| crystal | symmetry | system | functional | remark | ω_max(Γ) [1/cm] | measured |
|---|---|---|---|---|---|---|
| Fr2LuAgBr6 | Fm-3m | - | r²SCAN+D3(BJ)-ATM | without LO-TO splitting | 188 | - |
| trigonal CdMgTe6Zn4 | #156 | - | r2SCAN | without LO-TO splitting | 285 | - |
| trigonal CdHgS2 | #156 | - | PBEsol | without LO-TO splitting | 291 | - |
| 3C-SiC | F-43m | - | r2SCAN | without LO-TO splitting | 798 | highest zone-centre phonon 797.5 cm⁻¹ (3C (zinc blende), 292 K, FTIR reflectance) |
| cubic RhSn2 | #225 | -1% (001) biaxial strain | rev-vdW-DF2 | without LO-TO splitting | 147 | - |
| monoclinic Se2Te | #5 | [010] axis strained uniaxially by -1.6% | HSE06+D3 | without LO-TO splitting | 237 | - |
| orthorhombic Al4NPSb2 | #38 | - | PET-OMat-S (machine-learned potential) | without LO-TO splitting | 540 | - |
| tetragonal In3NaP2Te2 | #115 | -3% (001) biaxial strain | LDA | without LO-TO splitting | 331 | - |
| monoclinic LiNaSe3Zr | #12 | +1.6% (001) biaxial strain | PET-MAD-S 1.6 (machine-learned potential) | without LO-TO splitting | 276 | - |
| rhombohedral FeNaS3 | #148 | - | r2SCAN | without LO-TO splitting | 424 | - |
| tetragonal CaRhSn5 | #123 | - | SevenNet-l3i5 (machine-learned potential) | without LO-TO splitting | 155 | - |
| chalcopyrite silver indium ditelluride | - | - | MACE-MPA-0 (machine-learned potential) | without LO-TO splitting | 153 | highest zone-centre phonon 168 cm⁻¹ (far-infrared reflectivity) |
| rhombohedral GaGeSb2 | #166 | - | PET-OMat-S (machine-learned potential) | without LO-TO splitting | 126 | - |
| tetragonal LaLuO8V2 | #119 | cell parameters taken from LuInV2O8 | HISS | without LO-TO splitting | 1069 | - |
| monoclinic NaSSe2Tl | #8 | - | SG4 | without LO-TO splitting | 317 | - |
| orthorhombic O6Ra2SbY | #71 | cell parameters taken from Ra2YBiO6 | r2SCAN | without LO-TO splitting | 662 | - |
| rhombohedral F3Na | #166 | - | PBEsol | without LO-TO splitting | 485 | - |
| tetragonal Ag2CaMg2 | #139 | +2% (100) biaxial strain | N12 | without LO-TO splitting | 290 | - |
| γ-CuTi | #129 | [100], [001] shear strain component = +3% | PET-OMAD-S (machine-learned potential) | without LO-TO splitting | 306 | - |
| hexagonal diamond elemental silicon | - | [0001] axis strained uniaxially by +0.5% | LDA | without LO-TO splitting | 507 | unstrained Si (4-layer polytype, P63/mmc): highest zone-centre phonon 516 cm⁻¹ (powder, Raman at room temperature) |
| MgCd3SeTe3 | P3m1 | +1.5% uniaxial strain along [11-20] | LDA | without LO-TO splitting | 284 | - |
| tetragonal BrIORb4 | #107 | - | PBEsol | without LO-TO splitting | 248 | - |
| Cu2HgGeS2Te2 | Fmm2 | -1.6% biaxial strain in the (010) plane | PET-OMat-S (machine-learned potential) | without LO-TO splitting | 310 | - |
| trigonal K3Na2P2Rb | #156 | cell parameters taken from RbK3Na2As2 | MACE-MPA-0 (machine-learned potential) | without LO-TO splitting | 149 | - |
| VFeF6 | R-3 | +2% biaxial strain in the (0001) plane, other dimensions held | r2SCAN | without LO-TO splitting | 550 | - |
| alpha-Ta2C | P-3m1 | - | PBEsol | without LO-TO splitting | 667 | - |
| trigonal PtTe4Ti | #164 | - | r²SCAN+D3(BJ) | without LO-TO splitting | 267 | - |
| L12 AuPd3 | - | - | PBEsol | without LO-TO splitting | 211 | - |
| Cs2V2Br5Cl | Amm2 | - | r2SCAN | not the ground state; without LO-TO splitting | 287 | - |
| cubic CoGa | #198 | - | PBEsol | without LO-TO splitting | 298 | - |
| monoclinic Cu2TaW | #6 | - | HSE06 | without LO-TO splitting | 255 | - |
| monoclinic HfS3SeZr | #6 | +2% [001] uniaxial strain, lateral dimensions fixed | rVV10 | without LO-TO splitting | 300 | - |